DFT results

BaFeSb2O6 (space group R3)
functional: HSE12s
theoretical band gap: 1.3 eV

GaCoRuNb (space group F-43m, #216)
functional: r2SCAN
formation energy: -0.4 eV/atom

ZrLa4N5 (space group I4/m, #87)
functional: r2SCAN
formation energy: -1.6 eV/atom

Ni3PdTi2HfP4 (space group Pm, #6), (001)-plane biaxial strain: +1%
functional: SCAN
density of states within about 0.4 eV of the Fermi level: 0.343 states/eV per atom

CaAl2Te4 (space group I422)
functional: CAM-B3LYP
theoretical band gap: 4.6 eV

TiCdSeO6 (space group P-31c, #163)
functional: PBEsol
lowest optical phonon at the zone centre (negative if imaginary): 72.15 cm⁻¹

ordered NbMo0.5W0.5Se4 (space group Pm, #6), (001)-plane biaxial strain: -1%
functional: r²SCAN+D3(BJ)
longest distance from W to its first shell of neighbours: 2.538 Å
strain normal to the (001) plane: 0.457 %

La6Pt2Au (space group P-31m)
functional: BLYP
volume: 37 Å³/atom

LaCrO4 (space group I41/a), spins alternating (001) planes
functional: TASK
magnetic moment: 0.0 μB/atom

CuAu3 (space group P21/m, #11)
functional: PBEsol
volume: 16 Å³/atom
experiment: CuAu3 (Pm-3m): volume 15.76 Å³/atom (diffraction)

Al2GaAs3 (space group P3m1, #156)
functional: HSE06
theoretical band gap: 1.9 eV

Ga2Al2CoFe2 (space group Fmmm, #69)
functional: r2SCAN
volume: 13 Å³/atom

LuCuO2 (space group P63/mmc)
functional: BEEF-vdW
volume: 15 Å³/atom

PtCo5NbTi (space group Pmm2, #25)
functional: MS1
theoretical band gap: 0.0 eV

Rh3IrW4 (space group Fmm2, #42)
functional: r2SCAN
volume: 15 Å³/atom

Cd3Hg2SSe4 (space group R3m), +2% uniaxial strain along [0001]
functional: MS-PBEl
theoretical band gap: 0.0 eV